DFT results

## cubic AsF6K [F-43m, cubic]
r2SCAN+rVV10 results
frequency of the lowest-lying optic mode at the zone centre: 56 1/cm
max. Gamma-point phonon frequency (incl. LO/TO splitting): 730 1/cm

## K2PdBr6 [I4/m]
HSE results
computed band gap: 1.57 eV

## cubic LaPt3 [Pm-3m, cubic], compare: elements
GGA-PBEsol results
volume V from the PBE functional revised for solids (PBEsol): 18.10 A^3/atom
E_form at the PBEsol level: -0.805 eV atom⁻¹
expt.: volume = 16.91 Å³/atom (diffraction)

## cubic Ag2F6GaLi [Fm-3m, cubic]
r²SCAN results
optical permittivity ε_opt: 2.70
frequency of the lowest-lying optic mode at the zone centre: -99 1/cm
max. Gamma-point phonon frequency (incl. LO/TO splitting): 571 1/cm

## tetragonal Cl4K2Pt [P4/mmm, tetragonal]
r²SCAN results
mean atomic volume: 29.1 A^3/atom
expt.: volume = 29.23 Å³/atom (diffraction)

## chalcopyrite AgInS2 [I-42d, tetragonal], temperature: 600, doping: 18
scattering in proportion to the density of states in r2SCAN results
Seebeck coefficient α (n-type, carrier concentration 10¹⁸/cm³, 600 K, τ(E) ∝ 1/DOS(E)): -279 μV/K
Seebeck coefficient at 600 K and a hole concentration of 10¹⁸ cm⁻³ with a scattering rate proportional to the density of states: 534 μV/K

## pyrochlore Lu2O7Sn2
r²SCAN results
total magnetic moment per atom: 0.00 Bohr magnetons per atom

## orthorhombic Zn(NH3)CN2 [Pna2_1, orthorhombic]
r2SCAN+rVV10 results
mean atomic volume: 10.8 A^3/atom

## rhombohedral Cl6Na3Tb [R3, rhombohedral]
r²SCAN results
E_f: -2.32 eV atom⁻¹

## orthorhombic AsISn [Pnma, orthorhombic]
rev-vdW-DF2 results
theoretical density: 5.23 g/cm3

## tetragonal BaNi2Te2 [I4/mmm, tetragonal]
r²SCAN results
mean atomic volume: 23.8 A^3/atom

## NaAgTe [Pnma]
GGA-PBE results
theoretical density: 5.54 g/cm3
energy relative to competing phases: -39 meV atom⁻¹
atomization energy per atom: 2.56 eV atom⁻¹

## Ba2TiPoO6 [R-3]
r2SCAN, averaged at 300 K results
mean hole effective mass m_h*: 0.43 m_e

## tetragonal B2Ta3 [P4/mbm, tetragonal]
r²SCAN results
mean atomic volume: 12.6 A^3/atom

## tetragonal Br4Na2Sb [I4/mmm, tetragonal]
r2SCAN+rVV10 results
theoretical density: 3.92 g/cm3
energy relative to competing phases: 127 meV atom⁻¹
atomization energy per atom: 2.72 eV atom⁻¹
density of states at the Fermi energy: 0.14 per eV per atom

## rhombohedral B2Ca3N4 [R-3, rhombohedral]
r2SCAN, of the electrons alone, at long wavelengths results
refractive index: 2.009
birefringence magnitude: 0.018

## scheelite-type GeHfO4
r²SCAN results
remark: without LO-TO splitting
top zone-centre optical mode: 800 1/cm

## orthorhombic AsRh4 [Cmmm, orthorhombic], compare: mixture
RPBE results
GGA-RPBE energy gap: 0.00 eV

## trigonal CuS2Sc [P3m1, trigonal]
DD-r2SCANH with spin-orbit coupling results
lowest direct band-to-band transition energy minus band gap in DD-r2SCANH: 0.73 eV

## trigonal HfLi6N6Ti2 [P-3, trigonal]
r²SCAN results
E_f: -1.26 eV atom⁻¹

## YBi2O3Cl3 [Pmmn]
HSE results
computed band gap: 4.19 eV

## tetragonal Ba2Cl6Zn [I4/mmm, tetragonal]
r2SCAN+rVV10 results
E_f: -2.44 eV atom⁻¹

## orthorhombic ordered Sn0.5Si0.5O2 [Cmcm, orthorhombic]
HSE results
computed band gap: 3.75 eV

## monoclinic Ba2F6OTi [Cc, monoclinic]
G0W0@r2SCAN results
minimum direct gap from r²SCAN-based G₀W₀: 7.16 eV
ΔE_g (direct minus fundamental, G0W0 from r²SCAN): 0.00 eV

## monoclinic AlF7Hf [P2_1, monoclinic]
DD-r2SCANH with spin-orbit coupling results
computed band gap: 12.69 eV

## cubic BaSb3Te4 [Pm-3m, cubic]
GGA-PBEsol results
computed band gap: 0.00 eV

## rhombohedral InScSi2Te6 [R3, rhombohedral]
r²SCAN results
computed band gap: 1.16 eV

## LiZnSi2P [R3m]
r2SCAN, of the electrons alone results
refractive index: 3.498
birefringence magnitude: 0.150

## triclinic H3LiN2O3 [P1, triclinic]
vdW-DF3-opt2 results
mean atomic volume: 9.5 A^3/atom

## cubic BrCs2N9Rb2 [Pn-3, cubic]
r²SCAN results
theoretical density: 3.34 g/cm3
energy relative to competing phases: 18 meV atom⁻¹
atomization energy per atom: 3.81 eV atom⁻¹

## trigonal CaLaLiN2 [P3m1, trigonal]
G0W0@r2SCAN results
minimum direct gap from r²SCAN-based G₀W₀: 2.67 eV
ΔE_g (direct minus fundamental, G0W0 from r²SCAN): 0.00 eV

## trigonal H6LuSrTc [P3m1, trigonal]
HSE results
computed band gap: 2.09 eV